Benchmark for low kalsilite (KAlSiO4)

### Volume
| source | value | notes |
|---|---|---|
| PET-OMAD-S (machine-learned potential) | 14.46 Å³/atom | calculated |
| HSE | 14.57 Å³/atom | calculated |
| GGA-PBE | 14.97 Å³/atom | calculated |
| SCAN | 14.29 Å³/atom | calculated |
| r2SCAN0 | 14.2 Å³/atom | calculated |
| PET-OMat-S (machine-learned potential) | 14.97 Å³/atom | calculated |
| r2SCAN+rVV10 | 14.18 Å³/atom | calculated |
| r²SCAN | 14.39 Å³/atom | calculated |
| SevenNet-l3i5 (machine-learned potential) | 14.99 Å³/atom | calculated |
| GGA-PBEsol | 14.5 Å³/atom | calculated |
| expt. | 14.32 Å³/atom | diffraction |
| expt. | 14.35 Å³/atom | diffraction |

### Lattice constant c
| source | value | notes |
|---|---|---|
| GGA-PBEsol | 8.807 Å | calculated |
| GGA-PBE | 8.86 Å | calculated |
| r²SCAN | 8.78 Å | calculated |
| expt. | 8.69 Å | kalsilite |
| expt. | 8.703 Å | kalsilite, hexagonal |
| expt. | 8.7 Å | kalsilite |

### Formation energy
| source | value | notes |
|---|---|---|
| r²SCAN | -3.024 eV/atom | calculated |
| GGA-PBEsol | -2.858 eV/atom | calculated |
| HSE | -2.896 eV/atom | calculated |
| r2SCAN0 | -3.082 eV/atom | calculated |
| r2SCAN+rVV10 | -3.055 eV/atom | calculated |
| GGA-PBE | -2.8 eV/atom | calculated |
| SCAN | -3.104 eV/atom | calculated |
| SevenNet-l3i5 (machine-learned potential) | -2.8 eV/atom | calculated |
| expt. | -2131.4 kJ/mol, or -3.1557 eV/atom | formation enthalpy, kalsilite, 298.15 K |

### Lattice constant a
| source | value | notes |
|---|---|---|
| GGA-PBEsol | 5.158 Å | calculated |
| r²SCAN | 5.151 Å | calculated |
| GGA-PBE | 5.229 Å | calculated |
| expt. | 5.16 Å | kalsilite, hexagonal |
| expt. | 5.1 Å | kalsilite |

### Density
| source | value | notes |
|---|---|---|
| r2SCAN0 | 2.64 g/cm³ | calculated |
| r²SCAN | 2.61 g/cm³ | calculated |
| HSE | 2.58 g/cm³ | calculated |
| GGA-PBE | 2.503 g/cm³ | calculated |
| r2SCAN+rVV10 | 2.65 g/cm³ | calculated |
| GGA-PBEsol | 2.588 g/cm³ | calculated |
| expt. | 2.6 g/cm³ | kalsilite |
| expt. | 2.61 g/cm³ | kalsilite, hexagonal, specific gravity of mineral |
| expt. | 2.619 g/cm³ | kalsilite, calculated from X-ray cell |
| expt. | 2.59 g/cm³ | kalsilite |

### Bulk modulus
| source | value | notes |
|---|---|---|
| r²SCAN | 65 GPa | calculated |
| expt. | 58.6 GPa | powder, synchrotron X-ray diffraction to 6.1 GPa at room temperature |